r2SCAN run on monoclinic GaIn4Te5(100) surface (C2/m), 12.4 Å film finished: density of electronic states g(E) within roughly 0.2 eV on either side of the Fermi level = 0.332 states/eV per atom
PBE+D3(BJ) run on hexagonal niobium(IV) selenide (P63/mmc), nanosheet, 2 layers finished: density of electronic states g(E) within roughly 0.2 eV on either side of the Fermi level = 0.892 states/eV per atom
PBE run on tetragonal hafnium zirconate (P-4m2), V_{O} (q = 0) defect (next to 2 Zr), under +2.4% of biaxial strain in the (001) plane, 24-atom cell finished: largest atomic shift in the host crystal = 0.086 Å
PBE run on cubic Ni7Zr4Ge6 (Im-3m) finished: ρ = 8.006 g/cc, mean distance to the closest neighbouring atom = 2.551 Å, a = 7.950 Å, average distance between Zr and its 12 nearest neighbours = 2.835 Å
PBE+D3(BJ) run on HfTiS4 (P2/m), sheet, 2 layers finished: IP = 6.02 eV
r2SCAN run on trigonal Al2SrSi2(10-11) surface (P-3m1), 6.5 Å film (remark: doubtful: it includes the strain energy of another functional's geometry) finished: γ_surf = 0.65 J m⁻²
PBEsol run on rhombohedral Fe6LiSi3Ge (R3m) finished: ρ = 6.412 g/cc, mean distance to the closest neighbouring atom = 2.386 Å, a = 4.872 Å, c = 18.86 Å, average distance between Ge and its 6 nearest neighbours = 2.421 Å, average distance between Si and its 6 nearest neighbours = 2.416 Å
r2SCAN+D4 run on rhombohedral cadmium dichloride (R-3m), nanosheet, 2 layers finished: calculated band gap = 4.45 eV; vs experimental value: bulk CdCl2 (R-3m): band gap = 6.4 eV (single crystal, near-normal-incidence reflectance)
SCAN run on orthorhombic AlIn2PAs2(010) surface (Imm2), 12.5 Å film finished: IP = 5.15 eV
PBE run on orthorhombic NiGe (Pnma), (010) surface, 3.5 Å film finished: γ_surf = 1.18 J m⁻²
HSE06 run on rhombohedral SnGeSTe(11-20) surface (R3m), 8.2 Å film finished: calculated lowest direct bandgap = 1.212 eV
PBEsol run on trigonal elemental selenium (P3121), Bi_{Se} defect, under -2.25% of biaxial strain in the (0001) plane, 1 in 27 finished: substitution energy = -0.01 eV